ordered MgAs0.5P3.5 (P1) | r2SCANh | calculated band gap: 1.15 eV
FeZn2 (I41/amd), (001) surface, 5.4 Å thick | HSE | calculated band gap: 0.00 eV
Bi3O2S4Sb (Cm) | GGA-PBEsol | calculated band gap: 1.04 eV
Ge6Ir4La (I-42m), (001) surface, 4.5 Å thick | HSE | calculated band gap: 0.00 eV
S4SnZr (Pmn21) | HSE12s | calculated band gap: 0.94 eV
Ca2CuPd2, thin film exposing the (100) face, roughly 7 angstroms thick, using the ordered phase's crystallographic axes, outermost calcium atoms replaced by magnesium | r²SCAN | calculated band gap: 0.00 eV
MnRu5Al4 (P4/mmm), (110) surface, 8.4 Å film | GGA-PBEsol | calculated band gap: 0.00 eV
As2CV2 (R-3m), 2D form, 1 monolayer | r2SCAN+D3(BJ) | calculated band gap: 0.00 eV
Nb2RuTe4 (C2/m), (110) surface, 7.1 Å film | GGA-PBEsol | calculated band gap: 0.00 eV
CaAl2Si2-type As2BaMg2 (P-3m1) | HSE12s+SOC | calculated band gap: 1.52 eV
AlCa2Si, thin film exposing the (010) face, roughly 11 angstroms thick, using the ordered phase's crystallographic axes, outermost calcium atoms replaced by strontium | HSE | calculated band gap: 0.00 eV
CoHf3Nb3Sb2 (P-62m) | HSE12s | calculated band gap: 0.00 eV
Sn2PtSe6 (P-31m) | HSE | calculated band gap: 1.50 eV
Ni2PtZn3Zr3 (P-62m), (10-10) surface, 18.0 Å thick | GGA-PBEsol | calculated band gap: 0.00 eV
Zr2NbIn, (110) film, about 12 Å thick | HSE | calculated band gap: 0.00 eV
ordered Cd0.2Zn0.8S0.2Se0.8 (I-4m2), (100) surface, 6.0 Å thick | DFT-LDA | calculated band gap: 1.56 eV
NiSb2Tb (P4/nmm) | HSE | calculated band gap: 0.00 eV
NiPt2Zn (I4/mmm), (100) surface, 7.8 Å thick | HSE | calculated band gap: 0.00 eV
ordered Bi2Mo0.5W0.5O6 (Cm) | SG4 | calculated band gap: 1.66 eV; vs measured: Bi2Mo0.5W0.5O6 (alloy, Pca21): band gap = 2.59 eV (diffuse reflectance)
Cu4YZn2 (I4/mmm), (100) surface, 6.4 Å thick | HISS | calculated band gap: 0.00 eV
Ag2LaZn (R-3m) | HSE | calculated band gap: 0.00 eV
INaO4 (C2/c), (001) surface, 11.7 Å thick | GGA-PBEsol | calculated band gap: 2.01 eV
Zr5TiGa2C2 (Amm2) | HISS | calculated band gap: 0.00 eV
Na3O4Sb (P4122) | HSE | calculated band gap: 4.14 eV
FrHPo (Amm2) | GGA-PBEsol | calculated band gap: 0.00 eV
Ca2GaPt2Sn3 (Cm) | HSE | calculated band gap: 0.00 eV
Sb4AsPTeS3 (Cm) | HSE06+D3 | calculated band gap: 0.59 eV
Hf3Se2 (I4/mmm), 2D form, 1 monolayer | HSE06+D3(BJ) | calculated band gap: 0.00 eV
C2GeN4 (Pn-3m) | evGW@r2SCAN | calculated band gap: 7.68 eV
Sb2AsTeS (C2/m) | DFT-LDA | calculated band gap: 0.00 eV
Zr4AuAs (P4/mcc), (101) surface, 6.3 Å film | r²SCAN | calculated band gap: 0.00 eV
AuCa5Zn4 (P4/mmm), (110) surface, 10.2 Å thick | HSE | calculated band gap: 0.00 eV